Computed values

Q: What does rVV10 give for In$_{2}$Se$_{3}$ (Cm)?
A: The average volume per atom is 27.1 A^3/atom.
In the lab, In2Se3 (R-3m) shows a volume of 27.85 Å³/atom (diffraction).

Q: What does LDA give for Ti$_{4}$AgAl$_{3}$ (I4/mmm)?
A: The DOS within ~0.2 eV of E$_{F}$ is 0.828 states/eV per atom.